Calculated properties

Formula; Space group; System; observed; Theory; Remark; Result
Sr₂Ni₃O₅; Immm; -; -; MACE-MPA-0 (machine-learned potential); -; bulk modulus 93 GPa
SrB₂PtO₆; R3̄; (0001) in-plane biaxial strain of -2.4%; -; r2SCAN; -; CBM effective mass 2.28 m_0
PdNi₂; P3̄m1; biaxially strained by +1.5% in the (0001) plane, cell otherwise fixed; -; MEAM (force field); -; "strain energy 7.367 meV per atom; half-trace of the in-plane stress tensor (compression negative) 6.016 GPa"
SnTe₂; Pnnm; -; -; LDA; -; density of states N(E) averaged over approximately EF ± 0.2 eV 0.390 states/eV per atom
Pd₆SbTe₂; I4mm; (001) in-plane biaxial strain of +0.5%; -; PET-OMAD-S (machine-learned potential); -; volume per atom 18.7 A^3/atom
Ti₆Ge₂Pt; P6̄2m; -; -; PET-MAD-S 1.6 (machine-learned potential); -; volume per atom 16.5 A^3/atom
Ti₄Se₆TeS; P1; same cell size and shape as Mo₄Se₆TeS; -; r2SCAN+D3(BJ); -; density of states N(E) averaged over approximately EF ± 0.4 eV 0.304 states/eV per atom
tetragonal SrSnO₃; -; under an applied pressure of 3 GPa; SrSnO3 (Pnma) at ambient pressure: volume 13.07 Å³/atom (diffraction); PBEsol; -; volume per atom 12.9 A^3/atom
Ba₂SrO₃; C2/m; C2 ordered phase; -; r2SCAN; doubtful; harmonic average of the effective mass of holes over crystal directions 1.086 m_0
GaAl₃As₂P₂; Pm; -; -; LAK; doubtful; CBM effective mass 0.38 m_0
B3 MgTe; -; -; -; revPBE0; -; "strong optical absorption onset E_onset at 10 μm⁻¹ 4.916 eV; power reflection coefficient at 589 nm 14.67 %; refractive index n (λ = 589 nm) 2.242; extinction coefficient at 589 nm 0.000; refractive index n (λ = 193 nm) 2.198; extinction coefficient at 193 nm 2.546"
chalcopyrite CdSnP2; I-42d; -1% biaxial strain in the (100) plane; -; r2SCAN; -; volume per atom 25.3 A^3/atom
Ba₂IrC₆; Fm3̄m; -; -; MS-PBEl; -; volume per atom 13.7 A^3/atom
AlSe; -; isolated sheet, in-plane strain: -2%, biaxial; -; rev-vdW-DF2; -; electron affinity χ 4.05 eV
PdNiCuSb; Pmmm; -; -; r2SCAN; -; "density of states N(E) averaged over approximately EF ± 0.2 eV 0.661 states/eV per atom; mean Fermi speed 4.651 10⁵ m/s"
SrSe₂; C2/c; same cell size and shape as CaSe₂; -; PET-OMAD-S (machine-learned potential); -; bulk modulus 60 GPa